First-principles data

We ran SevenNet-0 (machine-learned potential) on cubic Sn4Ni5Co3Mo4 in P-43m and found that its formation energy from the elements is -0.01 eV/atom.
When a 2D sheet of vanadyl molybdate (uniaxial ΔL/L0 = -2% along the in-plane direction orthogonal to a shortest lattice vector) is calculated with DFT (PBEsol) (remark: doubtful), the net magnetization is 0.09 μ_B/atom.
When Ba10InAl10Pb in Pmm2 is calculated with DFT (PBEsol), the formation energy from the elements is -0.34 eV/atom.
When trigonal Si3Ge2Sn in P3m1 is calculated with PET-MAD-S 1.6 (machine-learned potential), the formation energy from the elements is 0.08 eV/atom.
When trigonal AlScYN3 in P3m1 is calculated with DFT-LDA, the computed E_gap is 0.20 eV.
We ran DFT (PBEsol) on tetragonal MgSr3O4 in P4/mmm (fixed Ca3MgO4 cell) and found that its elastic stiffness coefficient c33 is 444.7 GPa, its elastic stiffness coefficient c44 is 43.40 GPa, its Poisson's ratio (Voigt–Reuss–Hill average) is 0.333, its isotropic aggregate VP is 7.460 km s⁻¹, its transverse acoustic velocity vT in polycrystalline form is 3.732 km s⁻¹ and its Debye temperature from elastic constants is 534.7 K.
We ran DFT (PBEsol) on monoclinic ordered Ga0.5In0.5N in Cm (fixed ScInN2 cell) (remark: doubtful: the gap is so narrow that the bands may be crossed or inverted) and found that its computed E_gap is 0.10 eV. Measurements on Ga0.5In0.5N (alloy, wurtzite, P63mc) find a band gap of 1.75 eV (film, 295 K, optical absorption).
When hexagonal ZrAsF in P-6m2 (pressurized to 2 GPa) is calculated with rev-vdW-DF2, the density is 6.583 g/cm³, the average nearest-neighbor distance is 2.442 angstrom and the average Zr-site bond length (6 nearest neighbors) is 2.549 angstrom.
When cubic ZnNi3N in Pm-3m is calculated with DFT (PBEsol) (remark: doubtful: it includes the strain energy of another functional's geometry), the formation energy from the elements is -0.19 eV/atom.
We ran HSE06@PBE on monoclinic ordered In0.5Al0.5N in Cm (under biaxial strain of +2.4% in the (100) plane) and found that its computed lowest direct bandgap is 2.048 eV. Experiment gives In0.5Al0.5N (alloy, wurtzite, P63mc) an optical gap of 2.56 eV (film, sputtered on sapphire, degenerate n-type 10^20-10^21 cm-3, Burstein-Moss shifted).
We ran SevenNet-0 (machine-learned potential) on monoclinic Ni2Pd2GeSi3 in Pm (remark: doubtful: it relaxed to a cell whose proportions differ from the given one's by over 8%) and found that its min. optical phonon freq. at Γ (imag. as negative) is 83.99 cm^-1.
When tetragonal protactinium tetrachloride in I4_1/amd (fixed PaBr4 cell) is calculated with DFT-LDA, the maximum site-projected spin moment is 1.006 Bohr magnetons.